TaMoCN [P-3m1] was studied in DFT-r2SCAN, where its formation energy equals -0.50 eV/atom.
As measured, unstrained BeS (F-43m) has a band gap of 5.5 eV. Within DD-RSH-CAM, wurtzite BeS [P6$_3$mc, #186] (-1% biaxial strain in the (0001) plane) is found to have a calculated band gap of 5.08 eV.
LiYAuIn [F-43m] was studied in DFT-HSE06, where its calculated smallest direct gap equals 1.264 eV.
Within DFT (LDA), MoNbAl$_2$ [P4/mmm, #123] (on the lattice of TiNbAl2) is found to have a density of states within about 0.2 eV of the Fermi level of 0.708 states/eV per atom.
Within DFT-HSE06, Mg$_2$ZnHgS$_4$ [P$\bar{4}$2m, #111] is found to have a calculated smallest direct gap of 2.752 eV.
Within TPSS, CaCdGe [P4/nmm, #129] is found to have a density of states within about 0.2 eV of the Fermi level of 0.214 states/eV per atom.
CoAu [P4/nmm, #129] was studied in DFT-PBEsol, where its formation energy equals 0.14 eV/atom.
Ti$_6$N [P$\bar{3}$1m, #162] was studied in PET-OMat-S (machine-learned potential), where its elastic constant C44 equals 68.23 GPa, its Poisson's ratio (Hill average) equals 0.276, its longitudinal speed of sound in a polycrystal equals 6.775 km/s, its transverse speed of sound in a polycrystal equals 3.771 km/s and its elastic Debye temperature equals 501.8 K.
SrBeAsH [P3m1] was studied in DFT-PBEsol, where its bulk modulus equals 64 GPa.
Within DFT-r2SCAN, Sr$_2$CaO$_3$ [P$\bar{3}$m1, #164] (+0.5% biaxial strain in the (0001) plane) is found to have a volume of 16.2 Å³/atom.
Experiment gives WSe2 (P63/mmc) a volume of 20.15 Å³/atom (diffraction). Td-WSe2 [Pmn21] was studied in PET-OMat-S+D3(BJ) (machine-learned potential), where its volume equals 20.4 Å³/atom.
Within mTASK, Ta$_2$Mo$_2$Se$_5$Te$_3$ [P3m1, #156] is found to have a density of states within about 0.4 eV of the Fermi level of 0.102 states/eV per atom, a spin polarisation near the Fermi level of -39.41 % and a largest spin moment on one atom of 0.692 μB.
Within RPA@r2SCAN, TaNbMoNi [F-43m] is found to have a formation energy of -0.05 eV/atom.
Within RS-DDH, GaAl$_4$N$_5$ [I$\bar{4}$, #82] (at 2.5 GPa) is found to have a calculated smallest direct gap of 5.368 eV.
Within DFT-HSE06, Mn2OSe [I-42d] (on the lattice of Zn2OSe) is found to have a magnetic moment of 2.50 μB/atom.
W$_2$AlSb$_3$ [P$\bar{4}$m2, #115] was studied in MACE-MPA-0 (machine-learned potential) (remark: doubtful: the cell is unstable against strain in DFT), where its bulk modulus equals 145 GPa.
TaZr2TiN4 [Pmm2] was studied in DFT-PBEsol, where its elastic Debye temperature equals 652.4 K.
In experiments on Cs2SnCl2I2 (I4/mmm), the optical gap is 2.62 eV. Cs2SnCl2I2 [I4/mmm] was studied in r2SCAN+rVV10, where its calculated smallest direct gap equals 1.791 eV.
Within PET-OMAD-S (machine-learned potential), La$_3$GeTe$_2$ [P$\bar{3}$m1, #164] is found to have a volume of 32.1 Å³/atom.
Within DFT (LDA), Mg$_5$Se$_2$Te$_3$ [I$\bar{4}$m2, #119] (remark: doubtful: it includes the strain energy of another functional's geometry) is found to have a formation energy of -0.98 eV/atom.
Cd$_4$S$_3$Se [R3m, #160] was studied in DFT-PBEsol (remark: without LO-TO splitting), where its highest zone-center phonon equals 291 cm-1.
As measured, InLiSn (F-43m) has a volume of 24.80 Å³/atom (diffraction). InLiSn [F$\bar{4}$3m, #216] was studied in HSEsol, where its volume equals 21.9 Å³/atom.
Y$_3$N$_2$ [R$\bar{3}$m, #166] was studied in rVV10 (remark: without LO-TO splitting), where its highest zone-center phonon equals 421 cm-1.
AuAgIn$_2$O$_4$ [P$\bar{6}$m2, #187] (at 4 GPa) was studied in DFT (LDA), where its volume equals 13.8 Å³/atom.